{"compound": "rhombohedral In₅As₂Sb₃", "space_group": "R3m, No. 160", "method": "BEEF-vdW", "formation energy [eV/atom]": -0.13}
{"compound": "rhombohedral Mo₂N", "space_group": "R3̄m, No. 166", "method": "PBEsol", "remark": "without LO-TO splitting", "highest zone-center phonon [cm-1]": 634}
{"compound": "tetragonal Lu₂Ba₂O₅", "space_group": "P4/mmm, No. 123", "system": "under an applied pressure of 8 GPa", "method": "HSE06", "calculated band gap [eV]": 3.56}
{"compound": "B2 AlCo", "system": "under +1.2% shear between [110] and [001]", "method": "LDA", "lowest optical phonon at the zone centre (negative if imaginary) [cm⁻¹]": 342.7}
{"compound": "tetragonal Sr₅Sb₂OTe", "space_group": "P4/mmm, No. 123", "method": "SevenNet-0 (machine-learned potential)", "formation energy [eV/atom]": -1.61}
{"compound": "rhombohedral CrCaF₆", "space_group": "R3̄m, No. 166", "method": "r2SCAN", "volume [Å³/atom]": 11.5, "measured": "CrCaF6 (R-3): volume 14.54 Å³/atom (diffraction)"}
{"compound": "orthorhombic CoNb₂Ti", "space_group": "Imm2, No. 44", "method": "optB88-vdW", "density of states within about 0.2 eV of the Fermi level [states/eV per atom]": 1.185, "mean Fermi velocity [10⁵ m/s]": 2.425, "spin polarisation near the Fermi level [%]": 10.10, "largest spin moment on one atom [μB]": 0.805}
{"compound": "ZrAuCuSn", "space_group": "F-43m", "method": "PBEsol", "formation energy [eV/atom]": -0.25}
{"compound": "tetragonal As₂CuO₄", "space_group": "P4/ncc, No. 130", "method": "SevenNet-0 (machine-learned potential)", "remark": "not the ground state", "volume [Å³/atom]": 14.1, "measured": "As2CuO4 (P42/mbc): volume 14.65 Å³/atom (diffraction)"}
{"compound": "tetragonal Al₂CuLiSe₄", "space_group": "I4̄2m, No. 121", "method": "r2SCAN", "lowest optical phonon at the zone centre (negative if imaginary) [cm⁻¹]": 79.81}
{"compound": "Ag2HgGeSe3Te", "space_group": "Cm", "method": "optPBE-vdW", "formation energy [eV/atom]": -0.13}
{"compound": "orthorhombic MgCaSrPAs", "space_group": "Cmc2₁, No. 36", "system": "under an applied pressure of 1.5 GPa", "method": "r2SCAN", "remark": "without LO-TO splitting", "highest zone-center phonon [cm-1]": 351}
{"compound": "orthorhombic GaCuRhMg", "space_group": "Pmmm, No. 47", "method": "MACE-MPA-0 (machine-learned potential)", "bulk modulus [GPa]": 119}
{"compound": "trigonal Li₂TeO₃", "space_group": "P321, No. 150", "method": "r2SCAN+D3(BJ)", "formation energy [eV/atom]": -1.60}
{"compound": "ZnMg3SeTe3", "space_group": "Pmm2", "method": "r2SCAN", "static dielectric constant": 8.2}
{"compound": "tetragonal Zn₄W₂Ti₅Zr", "space_group": "I4/mmm, No. 139", "method": "PBEsol", "remark": "without LO-TO splitting", "highest zone-center phonon [cm-1]": 281}
{"compound": "Sn3Pb3Si2", "space_group": "P3m1", "system": "+1% biaxial strain in the (0001) plane, other dimensions held", "method": "r2SCAN", "calculated band gap [eV]": 0.00}
{"compound": "tetragonal AgTiZr", "space_group": "P4/nmm, No. 129", "method": "r2SCAN+SOC", "volume [Å³/atom]": 19.0}
{"compound": "orthorhombic SnNi₂Zr₂", "space_group": "Cmmm, No. 65", "system": "(010) in-plane biaxial strain of -0.75%", "method": "r2SCAN", "lowest optical phonon at the zone centre (negative if imaginary) [cm⁻¹]": 95.53}
{"compound": "tetragonal Fe₂Mn₃", "space_group": "P4/mmm, No. 123", "method": "PBEsol", "bulk modulus [GPa]": 241}
{"compound": "orthorhombic Ti₃ZrN₄", "space_group": "Pmmm, No. 47", "method": "MACE-MPA-0 (machine-learned potential)", "formation energy [eV/atom]": -1.72}
{"compound": "rhombohedral Zn₂CaSO₆", "space_group": "R3̄, No. 148", "method": "GAM", "calculated band gap [eV]": 3.00}
{"compound": "rhombohedral SiP", "space_group": "R3m, No. 160", "method": "LDA", "volume [Å³/atom]": 19.4, "measured": "SiP (Cmc21): volume 20.64 Å³/atom (293 K, diffraction)"}
{"compound": "rock salt InAs", "space_group": "Fm3̄m, No. 225", "method": "r2SCAN+SOC", "density of states within about 0.2 eV of the Fermi level [states/eV per atom]": 0.537, "mean Fermi velocity [10⁵ m/s]": 7.714}